First-principles data

* Rb3TiBr7 (Cm): r2SCAN+SOC r2SCAN Eg w/ SOC 1.66 eV
* SrY2O4 (Fd-3m): r2SCAN+SOC r2SCAN Eg w/ SOC 4.34 eV [experimental value: SrY2O4 (Pnma): band gap 6.1 eV (vacuum-ultraviolet reflectance)]